First-principles data

crystal  symmetry  case  method  remark  calculated bandgap [eV]  experimental value
melilite-type Sr2MgSi2O7  -  with r2SCAN cell and atomic positions  G0W0 from HSE06  -  8.18  optical gap 7.29 eV (powder, 10 K, host exciton peak in synchrotron VUV excitation spectrum)
LiSrAl3N4  P-1  -  r2SCANh  -  4.14  optical gap 4.7 eV
Ag8GeS6  Pna21  with r2SCAN cell and atomic positions  DD-r2SCANH with spin-orbit coupling  -  1.68  band gap 1.39 eV (single crystal, photocurrent quantum yield spectra)
BiCdO2Cl  P21/m  after r2SCAN+rVV10 structural relaxation  CAM-B3LYP  -  7.08  -
Pb4(BO3)2(SO4)  P21/c  on the r2SCAN structure  an optimally tuned hybrid with spin-orbit coupling  -  4.72  band gap 4.03 eV (monoclinic)
CdCl2  R-3m  -  B3LYP  it relaxed far from the starting structure  5.36  band gap 6.4 eV (single crystal, near-normal-incidence reflectance)
brownmillerite-type Sr2Co2O5  Ima2  -  optB88-vdW  -  0.00  -
Zn2In2S5  R3m  after r2SCAN+rVV10 structural relaxation  HISS  -  1.19  band gap 2.7 eV (IIIa, 300 K, direct, E perpendicular to c, absorption)
SrHfO3  Pnma  on the r2SCAN structure  QSGW  -  7.89  SrHfO3 (Pnma): band gap 6.1 eV (film, spectroscopic ellipsometry)
Ba2ZnV2O8  P21/c  with r2SCAN cell and atomic positions  r2SCAN with spin-orbit coupling  -  3.90  -
chalcopyrite ZnSiP2  -  -  BEEF-vdW  -  1.57  band gap 2.13 eV (77 K, pseudodirect or indirect, weak, E perpendicular to c, possibly defect-related, absorption)
Pb7O4(BO3)Br3  C2/c  -  vdW-DF2  -  1.96  -
NaSi3BO8  P-1  -  SCAN  -  5.99  -
ferberite (FeWO4)  P2/c  -  r2SCANh  -  1.60  -
rock-salt CoO  Fm-3m  -  B3LYP  -  3.62  -
tetragonal YPO4  -  with r2SCAN cell and atomic positions  r2SCANh  -  7.56  optical gap 8.55 eV (powder, 7 K, exciton peak in VUV luminescence excitation spectrum)